Calculations on Zn4ZrSb2As2 (space group P4/mmm) (+3% (001) biaxial strain, out-of-plane dimension fixed) with PBEsol (remark: doubtful) yield a strain energy of 16.59 meV per atom. Calculations on an atomically thin sheet of SnPt3S2Se6 (-1.6% uniaxial strain along the shortest lattice vector) with PBE yield an ionisation energy of 5.3 eV. Calculations on rock-salt TaC (space group Fm-3m) with r2SCAN yield an electronic density of states near the Fermi level (within about 0.2 eV) of 0.313 states/eV per atom and a mean Fermi speed of 9.571 10⁵ m/s. With r2SCAN, we obtain for Hg2CrOF5 (space group P31) a calculated gap between occupied and unoccupied bands at the sampled k-points (may overestimate the band gap, reported as 0 below 0.1 eV) of 1.03 eV. Calculations on Ba3Ti2SnO9 (space group Cmmm) with PBE yield an electron band mass of 2.42 m0. With LDA, we obtain for orthorhombic CsPbBr3 (space group Pnma) (remark: doubtful: it relaxed to a cell whose proportions differ from the given one's by over 8%) a heat of formation of -1.7 eV per atom. With PET-OMat-S (machine-learned potential), we obtain for Cd3SSeTe (space group P3m1) a K0 of 42 GPa. Calculations on Mn2P2S3Se3 (space group R3) with rev-vdW-DF2 yield an average volume per atom of 21 A^3/atom. Calculations on MnLi2Sn (space group Fm-3m) with PW91 yield a total magnetic moment per atom of 1.1 μB per atom. Calculations on Nb2TaN3 (space group P-6m2) (4 GPa) with LDA yield an electronic density of states near the Fermi level (within about 0.2 eV) of 0.103 states/eV per atom. With PBEsol, we obtain for InGa3Al2P6 (space group P-4m2) (biaxial ε∥ = -3%, (110) plane) a strain energy of 16.02 meV per atom and an average in-plane stress (tensile positive) of -4.143 GPa. With LDA, we obtain for In3GaN4 (space group P63mc) (remark: doubtful: it includes the strain energy of another functional's geometry) a heat of formation of -0.3 eV per atom. When HgTe (F-43m) is measured, the density is 8.076 g/cm³ (zincblende, 300 K) and a = 6.43 Å (zincblende, 298 K). Calculations on HgTe (space group F-43m) with PBE yield a density ρ of 7.389 g/cm^3, a mean nearest-neighbour (NN) spacing of 2.883 Å, a cell length a of 6.657 Å and a Hg-site bond length averaged over the 4 nearest neighbours of 2.883 Å. Calculations on GePbCSn (space group P3m1) with MACE-MPA-0 (machine-learned potential) (remark: without LO-TO splitting) yield a maximum zone-center phonon frequency (no LO-TO splitting) of 523 1/cm. Calculations on Be2TaVGa2 (space group P-6m2) with MACE-MPA-0 (machine-learned potential) yield a heat of formation of -0.2 eV per atom. With GFN1-xTB (tight binding), we obtain for NbWS2Se2 (space group P-6m2) a lowest zone-center optical phonon frequency (negative if imaginary) of 14.84 1/cm. With PBEsol, we obtain for Al4AsSb3 (space group R3m) (biaxial ε∥ = +3%, (0001) plane) (remark: doubtful: the gap is so narrow that the bands may be inverted) an electron band mass of 0.10 m0. Calculations on Ag2Sb (space group P4/nmm) with LDA yield a calculated energy gap of 0.0 eV. Calculations on CoCd2Ga2 (space group I41/amd) with PBE yield a total magnetic moment per atom of 0.0 μB per atom. When BaTiO3 (P4mm) is measured, the volume is 12.86 Å³/atom (diffraction). With PBEsol, we obtain for tetragonal perovskite BaTiO3 an average volume per atom of 13 A^3/atom. With GFN1-xTB (tight binding), we obtain for W4Se7Te (space group Cm) (biaxial ε∥ = +2.4%, (100) plane) a hole effective mass (harmonic mean over directions) of 0.665 m0, a strain energy of 12.23 meV per atom and an average in-plane stress (tensile positive) of 4.181 GPa. Calculations on an atomically thin sheet of CrTe2 (uniaxial strain εyy = +4%, y in-plane and ⊥ shortest lattice vector) with PBEsol yield a mean nearest-neighbour (NN) spacing of 2.668 Å, a thickness d from the bottommost to the topmost atom of 3.284 Å, a shortest Cr–X distance (X in the first shell) of 2.668 Å, a largest Cr–ligand distance in the first coordination shell of 2.700 Å and a transverse in-plane strain ε_trans of -2.183 %. Calculations on FeSb3 (space group Im-3) (lattice fixed to that of RhSb3) with PBEsol yield a mean nearest-neighbour (NN) spacing of 2.567 Å and a Fe-site bond length averaged over the 6 nearest neighbours of 2.567 Å. Calculations on MnFeTe2 (space group P-3m1) with r2SCAN+rVV10 yield a calculated energy gap of 0.0 eV.